Calculated properties

compound & symmetry & method & result & experimental value \\
\hline
ReAuPb₂O₆ & P-1, no. 2 & r2SCAN & calculated bandgap 2.35 eV & - \\
Sr₃P₂S₈ & P-3m1, no. 164 & G0W0 with spin-orbit coupling & calculated bandgap 3.36 eV & - \\
BiSrRb & F-43m, no. 216 & HSE06 & calculated smallest valence-to-conduction band separation at the same k-point 1.38 eV & - \\
CoCuO₃ & R-3, no. 148 & r²SCAN+U & mean atomic volume 9.0 A^3/atom & - \\
LaPCl & P2₁/c, no. 14 & r²SCAN+rVV10 & mean atomic volume 25.9 A^3/atom & - \\
iron(III) niobate & C2/m, no. 12 & r²SCAN+U & donor d-state share of the VB top or acceptor d-state share of the CB bottom (whichever is smaller) 10 % & - \\
barium zirconium borate & R-3c, no. 167 & PBE & calculated smallest valence-to-conduction band separation at the same k-point 4.31 eV & - \\
TbTaB4 & P6/mmm & PBE & formation energy per atom -0.74 eV atom⁻¹ & - \\
YAsTe & Pnma, no. 62 & HSE06 & calculated bandgap 0.58 eV & - \\
Rb2NaMoF6 & Fm-3m & PBEsol & mean atomic volume 15.9 A^3/atom & volume = 16.08 Å³/atom (diffraction) \\
molybdenum mononitride & P-6m2, no. 187 & PBEsol & ρ_calc 9.25 g/cc; DOS at E_F 0.49 per eV per atom & MoN (hexagonal): density = 9.18 g/cm³ (theoretical (full) density) \\
carrollite (copper cobalt sulfide) & - & r²SCAN+rVV10 & mean atomic volume 14.8 A^3/atom & volume = 15.14 Å³/atom (diffraction) \\
GaZnNi₅Ge & Pmm2, no. 25 & r2SCAN & ρ_calc 9.12 g/cc; E_compound − E_competing phases 47 meV atom⁻¹; cohesive energy 4.18 eV atom⁻¹; DOS at E_F 0.56 per eV per atom & - \\
rock-salt CsCl & Fm-3m & r²SCAN+rVV10 & ρ_calc 3.37 g/cc; E_compound − E_competing phases 39 meV atom⁻¹; cohesive energy 3.35 eV atom⁻¹ & density = 3.23 g/cm³ (halite type, high-temperature phase); CsCl (Pm-3m): cohesive energy = 3.35 eV per atom (from formation heats) \\
silicon tetrafluoride & I-42m, no. 121 & rev-vdW-DF2 & formation energy per atom -3.19 eV atom⁻¹ & - \\
CuCaO₂Br & Cmcm, no. 63 & r²SCANh & calculated smallest valence-to-conduction band separation at the same k-point 1.92 eV; ρ_calc 4.17 g/cc & - \\